HfTa2AlC4 (space group Pmmm)
functional: PET-OMAD-S (machine-learned potential)
lowest Γ-point phonon frequency excluding acoustic modes (imaginary reported as negative): 109.8 cm^-1

Ta4Mo (space group R-3m), +1.5% uniaxial strain along [11-20]
functional: DFT (PBEsol)
lowest Γ-point phonon frequency excluding acoustic modes (imaginary reported as negative): 124.2 cm^-1

ScTaO4 (space group C2/c), under biaxial strain of -1.2% in the (001) plane
functional: PET-OMat-S+D3(BJ) (machine-learned potential)
lowest Γ-point phonon frequency excluding acoustic modes (imaginary reported as negative): 120.9 cm^-1

MnCoNiSn (space group F-43m), with the lattice vectors of MnCoNiAl
functional: PET-OMat-S (machine-learned potential)
lowest Γ-point phonon frequency excluding acoustic modes (imaginary reported as negative): 217.5 cm^-1

FeNi2Ag (space group R-3m)
functional: DFT (PBEsol)
lowest Γ-point phonon frequency excluding acoustic modes (imaginary reported as negative): 70.76 cm^-1

SrAuF5 (space group P-1), with the lattice vectors of CaAuF5
functional: DFT (PBEsol)
lowest Γ-point phonon frequency excluding acoustic modes (imaginary reported as negative): -162.4 cm^-1
ε∞ (isotropic average): 2.356
long-wavelength refractive index n∞ averaged over polarisation directions: 1.535

In2B2AsSb3 (space group P-4m2)
functional: r2SCAN meta-GGA
lowest Γ-point phonon frequency excluding acoustic modes (imaginary reported as negative): 29.56 cm^-1

Al4CO4 (space group Cmc2_1), under biaxial strain of +1% in the (001) plane
functional: r2SCAN meta-GGA
lowest Γ-point phonon frequency excluding acoustic modes (imaginary reported as negative): 160.3 cm^-1
ε∞ (isotropic average): 3.151
long-wavelength refractive index n∞ averaged over polarisation directions: 1.775
lab value: unstrained Al4CO4 (orthorhombic): refractive index = 2.01 (at 589 nm, greatest principal value)

NOClF4 (space group I4cm), at 1.5 GPa
functional: r2SCAN+D3(BJ)
lowest Γ-point phonon frequency excluding acoustic modes (imaginary reported as negative): 65.72 cm^-1

CaLa2Ir (space group R-3m)
functional: HSE06 hybrid DFT
lowest Γ-point phonon frequency excluding acoustic modes (imaginary reported as negative): 45.34 cm^-1

BaCaLi2P2 (space group P-3m1)
functional: PET-MAD-S 1.6 (machine-learned potential)
lowest Γ-point phonon frequency excluding acoustic modes (imaginary reported as negative): 84.37 cm^-1
direction-averaged lattice contribution to the thermal conductivity at room temperature: 1.529 W/mK
basal-plane (⊥ c) lattice thermal conductivity at room temperature: 1.810 W/mK
c-axis κ_lat at room temperature: 0.967 W/mK
κl,avg (300 K, no isotope scattering): 1.547 W/mK

K2Li4PSb (space group Pmm2)
functional: PET-MAD-S 1.6 (machine-learned potential)
lowest Γ-point phonon frequency excluding acoustic modes (imaginary reported as negative): 73.89 cm^-1

CoPtNi (space group Imm2)
functional: EAM (force field)
lowest Γ-point phonon frequency excluding acoustic modes (imaginary reported as negative): 122.2 cm^-1

ZrTiRh (space group P4/nmm)
functional: r2SCAN meta-GGA
lowest Γ-point phonon frequency excluding acoustic modes (imaginary reported as negative): 89.52 cm^-1

CdIn2GeN4 (space group I-42m)
functional: r2SCAN meta-GGA
lowest Γ-point phonon frequency excluding acoustic modes (imaginary reported as negative): 116.7 cm^-1

HfCoNiSi3 (space group R3m), (0001) biaxial strain, ε∥ = +1%, ε⊥ = 0
functional: PET-OMAD-S (machine-learned potential)
lowest Γ-point phonon frequency excluding acoustic modes (imaginary reported as negative): 106.3 cm^-1

Cu2ZnSiS3Te (space group Cm)
functional: r2SCAN meta-GGA
lowest Γ-point phonon frequency excluding acoustic modes (imaginary reported as negative): 73.30 cm^-1

orthorhombic HgO, (001) biaxial strain, ε∥ = +2%, ε⊥ = 0
functional: rVV10
lowest Γ-point phonon frequency excluding acoustic modes (imaginary reported as negative): 36.53 cm^-1

NiCu2Sn2 (space group P-6m2), strained +1.2% in shear between [1-100] and [0001]
functional: DFT (PBEsol)
lowest Γ-point phonon frequency excluding acoustic modes (imaginary reported as negative): 87.68 cm^-1

Pt4Cu (space group I4/m)
functional: r2SCAN meta-GGA
lowest Γ-point phonon frequency excluding acoustic modes (imaginary reported as negative): 98.66 cm^-1

TaTiMo2 (space group Cmmm)
functional: DFT (PBEsol)
lowest Γ-point phonon frequency excluding acoustic modes (imaginary reported as negative): 78.01 cm^-1
electron-phonon coupling constant λ: 0.737
mean free path le of conduction electrons at room temperature: 4.272 nm

Hf3MoN4 (space group I4/mmm)
functional: PET-OMAD-S (machine-learned potential)
lowest Γ-point phonon frequency excluding acoustic modes (imaginary reported as negative): -165.8 cm^-1

SrCu2SiS4 (space group I-42m), under biaxial strain of +3.6% in the (001) plane
functional: DFT (PBEsol)
remark: doubtful: two programs disagree under PBEsol
lowest Γ-point phonon frequency excluding acoustic modes (imaginary reported as negative): 33.22 cm^-1

LiLaTe2 (space group P3m1)
functional: DFT (PBEsol)
lowest Γ-point phonon frequency excluding acoustic modes (imaginary reported as negative): 74.89 cm^-1
ε∞ (isotropic average): 7.106
long-wavelength refractive index n∞ averaged over polarisation directions: 2.666

VAu (space group Pmma)
functional: DFT (PBEsol)
lowest Γ-point phonon frequency excluding acoustic modes (imaginary reported as negative): 81.61 cm^-1

HfZr4Ag (space group P4/mmm)
functional: PET-MAD-S 1.6 (machine-learned potential)
lowest Γ-point phonon frequency excluding acoustic modes (imaginary reported as negative): 64.89 cm^-1

SrGa2Ge2 (space group P-3m1)
functional: PET-OMat-S (machine-learned potential)
lowest Γ-point phonon frequency excluding acoustic modes (imaginary reported as negative): 50.93 cm^-1

beta-cristobalite-type GeO2 (space group I-42d)
functional: DFT (PBEsol)
lowest Γ-point phonon frequency excluding acoustic modes (imaginary reported as negative): 145.6 cm^-1
direction-averaged lattice contribution to the thermal conductivity at room temperature: 9.992 W/mK
basal-plane (⊥ c) lattice thermal conductivity at room temperature: 11.24 W/mK
κl,avg (300 K, no isotope scattering): 10.13 W/mK
lab value: GeO2 (P42/mnm): thermal conductivity = 52.9 W/(m K) (film, 1100 nm, along c, 300 K, time-domain thermoreflectance)

K2CuIrH6 (space group P-3m1)
functional: DFT (PBEsol)
lowest Γ-point phonon frequency excluding acoustic modes (imaginary reported as negative): -37.98 cm^-1

Zn7S3SeTe3 (space group R3m)
functional: PET-OMat-S (machine-learned potential)
lowest Γ-point phonon frequency excluding acoustic modes (imaginary reported as negative): 25.46 cm^-1

NaClF6 (space group R-3)
functional: DFT (PBEsol)
lowest Γ-point phonon frequency excluding acoustic modes (imaginary reported as negative): -49.80 cm^-1
ε∞ (isotropic average): 2.559
long-wavelength refractive index n∞ averaged over polarisation directions: 1.600
birefringence (ne − no): 0.058

SrAcAlO4 (space group I4mm)
functional: r2SCAN meta-GGA
lowest Γ-point phonon frequency excluding acoustic modes (imaginary reported as negative): 112.9 cm^-1
ε∞ (isotropic average): 3.865
long-wavelength refractive index n∞ averaged over polarisation directions: 1.966
birefringence (ne − no): 0.000